Computed values

Formula & Symmetry & System & Method & Calculated bandgap [eV] & lab value \\
\hline
monoclinic ordered Sr$_{0.5}$Ca$_{0.5}$Mn$_4$As$_2$ & P2/m, monoclinic & - & HSE06 & 0.0 & - \\
monoclinic Cu$_2$HgS$_5$Sc$_2$ & Cm, monoclinic & - & TASK & 1.5 & - \\
Cd4SSe2Te & Amm2 & at 4 GPa & PBEsol & 0.2 & - \\
hexagonal tungstic oxide & P6/mmm, hexagonal & (11$\bar{2}$0) plane strained biaxially by +2%, remaining dimensions unchanged & HSE06 & 1.6 & WO3 (hexagonal, P6/mmm): band gap 2.74 eV (nanostructure, UV-vis diffuse reflectance) \\
rhombohedral Al$_6$As$_3$GaP$_4$ & R3m, rhombohedral & (0001)-plane biaxial strain: +1.6% & HSE06 & 1.9 & - \\
hexagonal As$_2$LiPdSr$_2$ & P$\bar{6}$m2, hexagonal & -1% uniaxial strain parallel to [010] & OFR2 & 0.0 & - \\
trigonal S$_5$Sn$_3$Te$_3$Zr & P3m1, trigonal & under 1 GPa pressure & HSE06+D3(BJ) & 0.0 & - \\
Ba7Y3C2 & Cmmm & on the lattice of Ba7Y3O2 & r²SCAN & 0.0 & - \\
orthorhombic Al$_3$NiY & Pnma, orthorhombic & +1.5% uniaxial strain parallel to [010] & rSCAN & 0.0 & - \\
C10H6F6N2O2 & P-1 & - & HSE06+D3(BJ) & 4.0 & - \\
CdHgSi2P4 & I-4 & - & HSE06 & 2.0 & - \\
triclinic C$_3$H$_{20}$Cl$_2$N$_2$O$_5$Pt & P$\bar{1}$, triclinic & - & r²SCAN+D3(BJ) & 2.3 & - \\
tetragonal AlCuTi$_4$ & P4/mmm, tetragonal & (110)-plane biaxial strain: +0.75% & r²SCAN & 0.0 & - \\
monoclinic S$_4$SnTe & P2/m, monoclinic & +4.5% [100]/[010] shear strain & HSE06+D3 & 1.3 & - \\
gray arsenic & R$\bar{3}$m, rhombohedral & under 0.5 GPa pressure & r²SCAN+D3(BJ) & 0.0 & As (amorphous) at ambient pressure: band gap 1.18 eV (300 K) \\
beta1-Cu3Al & Fm-3m & +1.5% biaxial strain in the (110) plane & WC & 0.0 & - \\
defect chalcopyrite Al$_2$CdTe$_4$ & - & - & HSE06@PBE & 2.4 & - \\
monoclinic ordered HgS$_{0.25}$Se$_{0.5}$Te$_{0.25}$ & P2/m, monoclinic & keeping the Pb$_4$SSe$_2$Te lattice & HSE06 & 0.0 & - \\
monoclinic BrC$_3$N & P2$_1$/m, monoclinic & under 3 GPa pressure & GLLB-SC & 4.9 & - \\
monoclinic HfO$_8$TaTi$_2$ & C2/m, monoclinic & (001)-plane biaxial strain: +1.5% & r²SCAN & 0.0 & - \\
Cs2NiF6 & Fm-3m & - & LDA & 1.6 & - \\
trigonal AlBrS & P3m1, trigonal & - & r²SCAN0 & 4.7 & - \\
tetragonal ordered Mg$_{0.4}$Hg$_{0.6}$S & I$\bar{4}$m2, tetragonal & - & HSE06 & 1.7 & - \\
tetragonal BaGe$_2$Mn$_2$ & I4/mmm, tetragonal & (001)-plane biaxial strain: -1% & PBEsol+DMFT & 0.0 & - \\